| Compound | Symmetry | Functional | r2SCAN volume at 300 K including vibrational effects [Å^3/atom] | measured |
|---|---|---|---|---|
| triclinic Be5 Mg7 O24 Si6 | P1, triclinic | r2SCAN, at 300 K with vibrations | 10.83 | - |
| monoclinic Be2 O4 Si1 | Pc, monoclinic | r2SCAN, at 300 K with vibrations | 8.81 | Be2 O4 Si1 (R-3): volume = 8.82 Å³/atom (diffraction) |
| hexagonal Ba1 Rb1 Sb1 | P6<sub>3</sub>/mmc, hexagonal | r2SCAN, at 300 K with vibrations | 41.49 | - |
| MgAl2Nb4O10 | Pnnm | r2SCAN, at 300 K with vibrations | 11.13 | - |
| orthorhombic As1 O4 Sc1 | Cmmm, orthorhombic | r2SCAN, at 300 K with vibrations | 10.66 | - |
| triclinic B20 Th3 Y5 | P1, triclinic | r2SCAN, at 300 K with vibrations | 12.98 | - |
| rhombohedral B1 Ho1 O3 | R-3c, rhombohedral | r2SCAN, at 300 K with vibrations | 11.75 | - |
| rhombohedral Mn3 Si4 Tc1 | R3, rhombohedral | r2SCAN, at 300 K with vibrations | 12.68 | - |
| tetragonal C2 Mn1 Pa1 | P4/nmm, tetragonal | r2SCAN, at 300 K with vibrations | 11.95 | - |
| rhombohedral Ir3 Sc1 Si7 | R-3c, rhombohedral | r2SCAN, at 300 K with vibrations | 14.89 | volume = 14.70 Å³/atom (diffraction) |
| tetragonal Co1 O4 Ta1 | P-42<sub>1</sub>m, tetragonal | r2SCAN, at 300 K with vibrations | 10.28 | - |
| rhombohedral Cr1 Mn1 Si1 V2 | R3m, rhombohedral | r2SCAN, at 300 K with vibrations | 12.51 | - |
| monoclinic Al7 B1 N8 | Cm, monoclinic | r2SCAN, at 300 K with vibrations | 9.91 | - |
| hexagonal Ag6 Si1 Zn1 | P-6m2, hexagonal | r2SCAN, at 300 K with vibrations | 16.93 | - |
| EuPd3Se4 | Pm-3n | r2SCAN, at 300 K with vibrations | 21.94 | - |
| NiS | Fm-3m | r2SCAN, at 300 K with vibrations | 16.87 | NiS (R3m): volume = 14.02 Å³/atom (diffraction) |
| tetragonal Al4 Fe1 N5 | I-4, tetragonal | r2SCAN, at 300 K with vibrations | 10.76 | - |
| beta-NaN<sub>3</sub> | - | r2SCAN, at 300 K with vibrations | 14.90 | - |
| InAlO3 | P63/mmc | r2SCAN+rVV10, at 300 K with vibrations | 10.90 | - |
| Hf3ZrNb2Al2 | Pm | r2SCAN, at 300 K with vibrations | 19.57 | - |
| anatase HfO2 | I41/amd | r2SCAN, at 300 K with vibrations | 14.08 | HfO2 (P21/c): volume = 11.53 Å³/atom (diffraction) |
| cubic In1 O3 Ra1 | Pm-3m, cubic | r2SCAN, at 300 K with vibrations | 15.90 | - |
| Al3O3N | P63/m | r2SCAN, at 300 K with vibrations | 11.74 | - |
| tetragonal O3 Pd1 Zn2 | P-4m2, tetragonal | r2SCAN, at 300 K with vibrations | 12.16 | - |